Crystal, Symmetry, System, Method, Remark, Result, experiment
ScAlN2, "P3m1, no. 156", -, DFT-HSE06, -, theoretical widest gap near the Fermi level 4.365 eV; theoretical gap between filled and empty levels 4.365 eV, -
R-Nb2O5, -, -, DFT-HSE06, -, theoretical widest gap near the Fermi level 3.719 eV; theoretical gap between filled and empty levels 3.719 eV, Nb2O5 (phase not stated): band gap 3.48 eV
HfS2Cl2, -, "tellurium-for-chlorine substitution (Te_Cl) in a sheet, 1-in-12 replacement", HSE03, -, theoretical widest gap near the Fermi level 1.386 eV; theoretical gap between filled and empty levels 1.386 eV; net spin moment of the cell 1 μB; largest spin moment on one atom 0.585 μB, -
SrTiF5, "C2/c, no. 15", -, DFT-HSE06, -, theoretical widest gap near the Fermi level 4.124 eV; theoretical gap between filled and empty levels 3.411 eV; largest spin moment on one atom 0.909 μB, -
La2PbCl2, P-3m1, "neutral Cl vacancy, 30-atom cell", r²SCAN+D3(BJ), -, theoretical widest gap near the Fermi level 0.399 eV; theoretical gap between filled and empty levels 0.075 eV, -
BeZnTe2, "Cm, no. 8", "neutral vacant zinc site (Va_Zn) (site 1 of 2), supercell of 32 atoms", DFT-HSE06, -, theoretical widest gap near the Fermi level 2.654 eV; theoretical gap between filled and empty levels 0.000 eV, -
La2O3, "R-3c, no. 167", -, DFT-HSE06, -, theoretical widest gap near the Fermi level 5.211 eV; theoretical gap between filled and empty levels 5.211 eV, La2O3 (P-3m1): band gap 5.5 eV (optical edge)
trigonal LaF3, -, "oxygen-for-fluorine substitution (O_F) (next to 6 F and 3 La), 1-in-54 replacement", DFT-PBEsol, -, theoretical widest gap near the Fermi level 4.760 eV; theoretical gap between filled and empty levels 0.777 eV, undoped LaF3 (P-3c1): band gap 9.7 eV
La3NiAlS7, "P63, no. 173", "lithium-for-nickel substitution (Li_Ni), 1-in-4 replacement", DFT-HSE06, not the ground state, theoretical widest gap near the Fermi level 2.070 eV; theoretical gap between filled and empty levels 0.232 eV; net spin moment of the cell 5 μB; largest spin moment on one atom 1.483 μB, -
Cd7Se5Te2, "R3m, no. 160", -, CAM-B3LYP, -, theoretical widest gap near the Fermi level 3.268 eV; theoretical gap between filled and empty levels 3.268 eV, -
K2CdTiO4, I-4, "Hf substituting for Ti, 1 in 4", DFT-PBEsol, -, theoretical widest gap near the Fermi level 2.845 eV; theoretical gap between filled and empty levels 2.845 eV, -
Ca3BSbO3, P63/mmc, "Ge substituting for B, 1 in 6", DFT-HSE06, -, theoretical widest gap near the Fermi level 1.873 eV; theoretical gap between filled and empty levels 0.769 eV; net spin moment of the cell 1 μB; largest spin moment on one atom 0.112 μB, -
BaGeP2, "I-42d, no. 122", "neutral germanium-on-phosphorus antisite (Ge_P), supercell of 32 atoms", DFT-HSE06, -, theoretical widest gap near the Fermi level 0.810 eV; theoretical gap between filled and empty levels 0.000 eV, -
In5GaSe4S2, "P3m1, no. 156", "phosphorus-for-sulfur substitution (P_S) (site 2 of 2), 1-in-6 replacement", DD-r²SCANH, -, theoretical widest gap near the Fermi level 0.589 eV; theoretical gap between filled and empty levels 0.502 eV; net spin moment of the cell 1 μB; largest spin moment on one atom 0.378 μB, -
CsNaHgTe2, "C2/m, no. 12", "neutral vacant mercury site (Va_Hg), supercell of 30 atoms", DFT-PBEsol, "doubtful: the cell, or its vacuum, may be too small for this result", theoretical widest gap near the Fermi level 0.787 eV; theoretical gap between filled and empty levels 0.787 eV, -
Sn2Si5CGe6, "P1, no. 1", "neutral vacant silicon site (Va_Si) (site 2 of 3), supercell of 42 atoms", DFT-HSE06, -, theoretical widest gap near the Fermi level 0.297 eV; theoretical gap between filled and empty levels 0.000 eV, -
MgBiO3, "R3, no. 146", "scandium-for-magnesium substitution (Sc_Mg) (site 2 of 2), 1-in-8 replacement", DFT-HSE06, doubtful, theoretical widest gap near the Fermi level 1.689 eV, -
Si15Cl, "Cm, no. 8", two widely spaced dopants, DFT-HSE06, -, theoretical widest gap near the Fermi level 0.503 eV; theoretical gap between filled and empty levels 0.503 eV, -
Pb4S2SeTe, "Pm, no. 6", "neutral vacant lead site (Va_Pb) (next to 1 S, 4 Se and 1 Te), supercell of 32 atoms", SG4, -, theoretical widest gap near the Fermi level 0.407 eV; theoretical gap between filled and empty levels 0.000 eV, -
MgAl6HfN8, "C2/m, no. 12", "gallium-for-aluminum substitution (Ga_Al) (site 1 of 3), 1-in-12 replacement", B1WC, -, theoretical widest gap near the Fermi level 2.470 eV; theoretical gap between filled and empty levels 2.470 eV, -
In4Ga3P6As, R3m, -, DFT-HSE06, -, theoretical widest gap near the Fermi level 1.048 eV; theoretical gap between filled and empty levels 1.048 eV, -
triclinic NbS3, -, "germanium-for-sulfur substitution (Ge_S) (site 4 of 6), 1-in-24 replacement", DFT-HSE06, -, theoretical widest gap near the Fermi level 0.968 eV; theoretical gap between filled and empty levels 0.968 eV, undoped NbS3 (P-1): band gap 1.0 eV (photoconduction edge)
MnHfAs2O8, "I-4m2, no. 119", -, DFT-HSE06, not the ground state, theoretical widest gap near the Fermi level 3.797 eV; theoretical gap between filled and empty levels 3.797 eV; largest spin moment on one atom 4.498 μB, -
Ta3N5, "Cmcm, no. 63", -, PBE0, -, theoretical widest gap near the Fermi level 2.967 eV; theoretical gap between filled and empty levels 2.967 eV, -
SiC, "P3m1, no. 156", "cobalt-for-silicon substitution (Co_Si) (site 4 of 5), 1-in-20 replacement", HSE03, doubtful, theoretical widest gap near the Fermi level 0.490 eV, "undoped SiC (6H, P63mc): band gap 3.0 eV (300 K)"
KTaO3, "Cmmm, no. 65", "neutral hydrogen interstitial (H_i), supercell of 30 atoms", BEEF-vdW, -, theoretical widest gap near the Fermi level 2.562 eV; theoretical gap between filled and empty levels 0.000 eV, "undoped KTaO3 (perovskite, cubic, Pm-3m): band gap 3.65 eV (77 K, second of two analyses, Faraday effect)"
Hf2TiSnS8, "P3m1, no. 156", "neutral vacant sulfur site (Va_S) (site 4 of 8), supercell of 36 atoms", HSE06+D3(BJ), doubtful, theoretical widest gap near the Fermi level 1.107 eV, -
scheelite-type YVO4, "I41/a, no. 88", -, DD-r²SCANH, -, theoretical widest gap near the Fermi level 4.907 eV; theoretical gap between filled and empty levels 4.907 eV, "YVO4 (zircon, I41/amd): band gap 3.8 eV (single crystal, optical absorption and reflectance)"
Ga2Al3N5, I4/mmm, "Zn substituting for Al (site 1 of 2), 1 in 15", DFT-HSE06, -, theoretical widest gap near the Fermi level 3.039 eV; theoretical gap between filled and empty levels 0.000 eV, "Ga2Al3N5 (alloy, P63mc): band gap 5.0 eV (film, 10 K, band-edge photoluminescence peak)"
ilmenite-type CaSnO3, -, "selenium-for-oxygen substitution (Se_O), 1-in-24 replacement", evGW0@PBEsol, -, theoretical widest gap near the Fermi level 4.196 eV; theoretical gap between filled and empty levels 4.196 eV, "undoped CaSnO3 (R-3): band gap 4.4 eV (powder, optical absorption)"
BaSrAgSb, "F-43m, no. 216", "neutral silver-on-strontium antisite (Ag_Sr), supercell of 32 atoms", PBEsol+D3(BJ), -, theoretical widest gap near the Fermi level 0.208 eV; theoretical gap between filled and empty levels 0.000 eV, -
BaBF5, "Pmn21, no. 31", "aluminum-for-boron substitution (Al_B), 1-in-4 replacement", GW (G0W0@r²SCAN), -, theoretical widest gap near the Fermi level 10.96 eV; theoretical gap between filled and empty levels 10.96 eV, -